First-principles data

Task: estimate the DD-r²SCANH with spin-orbit coupling result for Ba10Bi7Nb3O30 (P-1).
Answer: computed electronic band gap 1.77 eV

Q: What does DD-RSH-CAM with spin-orbit coupling give for magnesium cadmium selenide (Mg2CdSe3) (Cc, monoclinic)?
A: The computed electronic band gap is 3.55 eV.

Task: estimate the HSE06 hybrid DFT result for Ag2CdGeSe3S (Cm, monoclinic).
Answer: computed electronic band gap 1.06 eV

Q: What does HSE06 hybrid DFT give for FePS (P21/c, monoclinic)?
A: The computed electronic band gap is 1.19 eV.
In the lab, it shows a band gap of 0.25 eV (arsenopyrite type, ceramic, thermal gap, from data above 500 K, resistivity versus temperature).

Q: What does HSE06 hybrid DFT give for intermetallic Cs3Bi (Fm-3m, cubic)?
A: The computed electronic band gap is 0.96 eV.
Measurements on it find a band gap of 0.55 eV (β).

Task: estimate the HSE06 hybrid DFT result for Lu3Ga5O12 garnet.
Answer: computed electronic band gap 5.21 eV
When it is measured, the optical gap is 5.53 eV (295 K, absorption onset).

Q: What does DD-RSH-CAM with spin-orbit coupling give for ordered AlSb0.125P0.875 (F-43m, cubic)?
A: The computed electronic band gap is 1.53 eV.

Q: What does r²SCAN+rVV10 give for Zn2Si2AsP3 (C2, monoclinic)?
A: The computed electronic band gap is 1.43 eV.

Q: What does HSE06 hybrid DFT give for sodium copper oxide (Na3CuO2) (P42/mnm, tetragonal)?
A: The computed electronic band gap is 3.00 eV.

Q: What does r²SCAN+U give for Na2Ni3O5 (P-1)?
A: The computed electronic band gap is 0.72 eV.

Task: estimate the HSE06 hybrid DFT result for yttrium aluminum selenide (YAlSe3) (Pm, monoclinic).
Answer: computed electronic band gap 2.52 eV

Task: estimate the r2SCAN meta-GGA result for intermetallic Ta5V (Cmmm, orthorhombic).
Answer: computed electronic band gap 0.00 eV

Task: estimate the HSE06 hybrid DFT result for magnesium boride (MgB4) (Pnma, orthorhombic).
Answer: computed electronic band gap 0.67 eV

Q: What does DD-r²SCANH with spin-orbit coupling give for Be2GeSiN4 (Pc, monoclinic)?
A: The computed electronic band gap is 6.95 eV.

Task: estimate the HSE06 hybrid DFT result for CdBeGe2N4 (I-4, tetragonal).
Answer: computed electronic band gap 2.99 eV

Q: What does HSE06 hybrid DFT give for Sr8Sb4OF2 (I4/mmm, tetragonal)?
A: The computed electronic band gap is 1.55 eV.

Task: estimate the G0W0 with spin-orbit coupling result for CsTeSe3 (P21/c).
Answer: computed electronic band gap 1.50 eV

Task: estimate the B3LYP result for copper magnesium gallium sulfide (CuMg2GaS4) (I-42m, tetragonal).
Answer: computed electronic band gap 3.17 eV

Q: What does DFT (PBEsol) give for Y6As5 (C2/m)?
A: The computed electronic band gap is 0.00 eV.

Q: What does DFT (PBEsol) give for ordered Hf0.2Zr0.8N (R-3m, rhombohedral)?
A: The computed electronic band gap is 0.00 eV.

Q: What does r²SCAN+U give for CrSnAsO6 (P-31c)?
A: The computed electronic band gap is 1.64 eV.

Q: What does rev-vdW-DF2 give for tantalum tungsten sulfide (TaWS4) (P-6m2, hexagonal)?
A: The computed electronic band gap is 0.00 eV.

Q: What does DD-r²SCANH with spin-orbit coupling give for LiNbO3-type ZnSnO3?
A: The computed electronic band gap is 4.11 eV.
As measured, it has a band gap of 3.4 eV.

Q: What does HSE06 hybrid DFT give for Ba2ZnSi2O7 (C2/c, monoclinic)?
A: The computed electronic band gap is 5.92 eV.

Task: estimate the r²SCAN+rVV10 result for Ca3SbN (P63/mmc, hexagonal).
Answer: computed electronic band gap 1.26 eV

Task: estimate the r2SCAN meta-GGA result for copper magnesium indium telluride (CuMgInTe3) (I-42d, tetragonal).
Answer: computed electronic band gap 0.92 eV

Q: What does an optimally tuned hybrid with spin-orbit coupling give for MgBe2Se3 (Cc)?
A: The computed electronic band gap is 4.25 eV.

Task: estimate the HSE06 hybrid DFT result for K2Dy(CO3)(PO4) (P21/m, monoclinic) (remark: 4f levels left out).
Answer: computed electronic band gap 6.23 eV

Task: estimate the r²SCAN+rVV10 result for Ti4MoTe4 (I4/m) (no spin).
Answer: computed electronic band gap 0.00 eV

Q: What does HSE06 hybrid DFT give for PbSnTeSe (R3m, rhombohedral) (remark: without spin-orbit coupling)?
A: The computed electronic band gap is 0.41 eV.

Task: estimate the evGW0 result for MgHgGe2P4 (I-4, tetragonal).
Answer: computed electronic band gap 1.94 eV

Q: What does vdW-DF3-opt2 give for tin oxide (Sn2O3) (R-3, rhombohedral)?
A: The computed electronic band gap is 2.47 eV.